Calculated properties

## rock salt PbS
r2SCAN results
unit-cell edge length a: 5.975 Å
measured: a = 5.936 Å (cubic, 299 K)

## L10 NiZn
r2SCAN results
unit-cell edge length a: 2.699 Å
c-axis lattice parameter: 3.186 Å
theoretical density: 8.880 g/cm³
nearest-neighbor distance averaged over all atoms: 2.486 Å
minimum interatomic distance: 2.486 Å
measured: a = 2.747, c = 3.19 Å (β1, CuAu (L1_0) type, at 50 at.% Ni, X-ray diffraction)

## Zr5Al2C3 (C2/m), N substituting for C (site 1 of 2), 1 in 9
PBEsol results
unit-cell edge length a: 5.707 Å
b: 3.294 Å
c-axis lattice parameter: 17.20 Å
avg. dopant–NN distance (6 neighbors): 2.287 Å
relative change in mean atomic volume: -0.712 %

## ScCl3, atomically thin sheet
PBE results
unit-cell edge length a: 6.479 Å
nearest-neighbor distance averaged over all atoms: 2.507 Å
thickness excluding van der Waals radii: 2.862 Å
mean separation ⟨d⟩ between scandium and its 6 closest neighbors: 2.507 Å

## marcasite-type RuSb2, substitutional platinum on the ruthenium site, 1-in-8 replacement
PBEsol results
unit-cell edge length a: 5.922 Å
b: 6.653 Å
c-axis lattice parameter: 3.238 Å
avg. dopant–NN distance (6 neighbors): 2.674 Å
relative change in mean atomic volume: 1.250 %

## hexagonal FeGe (P6/mmm)
PBE results
unit-cell edge length a: 4.961 Å
c-axis lattice parameter: 4.044 Å
measured: a = 4.998, c = 4.051 Å (single crystal, 293 K, single-crystal X-ray diffraction)

## InGa4Sb5 (Cm)
PBE results
unit-cell edge length a: 7.722 Å
b: 4.459 Å
c-axis lattice parameter: 18.37 Å

## α-cristobalite-like CO2
PBE results
unit-cell edge length a: 4.076 Å
c-axis lattice parameter: 5.645 Å

## CoCu2 (Fm-3m)
PBE results
unit-cell edge length a: 5.534 Å
theoretical density: 7.290 g/cm³
nearest-neighbor distance averaged over all atoms: 2.396 Å
minimum interatomic distance: 2.396 Å

## LiNbO3-type LiTaO3, substitutional hafnium on the tantalum site, 25% Hf substitution
PBE results
unit-cell edge length a: 5.215 Å
c-axis lattice parameter: 14.11 Å
avg. dopant–NN distance (6 neighbors): 2.080 Å
relative change in mean atomic volume: 2.205 %

## VSnSe4 (P2/m, No. 10)
PBE+D3(BJ) results
unit-cell edge length a: 5.675 Å
b: 3.559 Å
c-axis lattice parameter: 6.641 Å
theoretical density: 6.014 g/cm³
nearest-neighbor distance averaged over all atoms: 2.539 Å
interaxial angle β in the conventional cell: 91.70 degrees

## matlockite-type SrFCl (P4/nmm, No. 129), substitutional tellurium on the chlorine site, 1-in-8 replacement
r2SCAN results
unit-cell edge length a: 4.154 Å
c-axis lattice parameter: 7.231 Å
avg. dopant–NN distance (13 neighbors): 3.441 Å
relative change in mean atomic volume: 4.889 %

## Ba2CaOsO6 (Fm-3m), Sr substituting for Ba, 1 in 8
PBEsol results
remark: not the ground state
unit-cell edge length a: 8.307 Å
avg. dopant–NN distance (12 neighbors): 2.915 Å
relative change in mean atomic volume: -0.529 %

## ordered CuGa0.5Al0.5O2 (P-3m1, No. 164), (0001) biaxial strain, ε_∥ = -3%
PBEsol results
unit-cell edge length a: 2.824 Å
c-axis lattice parameter: 11.50 Å

## Au3Mg2 (P-3m1, No. 164), substitutional lead on the magnesium site, 8.33% Pb substitution
PBEsol results
unit-cell edge length a: 4.505 Å
c-axis lattice parameter: 5.637 Å
avg. dopant–NN distance (11 neighbors): 3.088 Å
relative change in mean atomic volume: 1.160 %

## RbBF4 (Cmcm, No. 63), substitutional zinc on the boron site, 1-in-6 replacement
PBEsol results
unit-cell edge length a: 7.699 Å
b: 7.189 Å
c-axis lattice parameter: 7.871 Å
avg. dopant–NN distance (4 neighbors): 1.811 Å
relative change in mean atomic volume: -0.241 %

## In4GaAlP6 (P1, No. 1), substitutional magnesium on the indium site (site 1 of 4), 1-in-16 replacement
PBEsol results
unit-cell edge length a: 4.038 Å
b: 8.078 Å
c-axis lattice parameter: 9.104 Å
avg. dopant–NN distance (4 neighbors): 2.500 Å
relative change in mean atomic volume: -0.252 %

## HfWO4 (P4/mmm, No. 123), substitutional yttrium on the hafnium site, 1-in-4 replacement
PBEsol results
unit-cell edge length a: 3.551 Å
c-axis lattice parameter: 4.905 Å
avg. dopant–NN distance (8 neighbors): 2.287 Å
relative change in mean atomic volume: 1.548 %

## fcc Ir, substitutional iron, 1-in-27 replacement
PBEsol results
unit-cell edge length a: 3.824 Å
avg. dopant–NN distance (12 neighbors): 2.682 Å
relative change in mean atomic volume: -0.742 %

## Au2Bi (Fd-3m), Ge substituting for Bi, 1 in 8
PBEsol results
unit-cell edge length a: 7.911 Å
avg. dopant–NN distance (16 neighbors): 3.279 Å
relative change in mean atomic volume: -1.096 %

## ordered Cd0.5Zn0.5O (P3m1, No. 156)
r2SCAN results
unit-cell edge length a: 3.390 Å
c-axis lattice parameter: 5.649 Å
theoretical density: 6.197 g/cm³
nearest-neighbor distance averaged over all atoms: 2.021 Å
minimum interatomic distance: 1.938 Å

## Ru2IrCo (I4/mmm, No. 139)
PBE results
unit-cell edge length a: 3.723 Å
c-axis lattice parameter: 7.608 Å
theoretical density: 14.28 g/cm³
nearest-neighbor distance averaged over all atoms: 2.632 Å
minimum interatomic distance: 2.632 Å

## TaNb5N6 (R32), Bi substituting for Nb (site 1 of 3), 20% Bi
r2SCAN results
unit-cell edge length a: 5.226 Å
c-axis lattice parameter: 17.70 Å
avg. dopant–NN distance (6 neighbors): 2.463 Å
relative change in mean atomic volume: 7.161 %

## W3Ge2Si4 (C2/m, No. 12)
LDA results
unit-cell edge length a: 7.890 Å
b: 4.556 Å
c-axis lattice parameter: 7.892 Å
theoretical density: 10.94 g/cm³
nearest-neighbor distance averaged over all atoms: 2.589 Å
interaxial angle β in the conventional cell: 120.0 degrees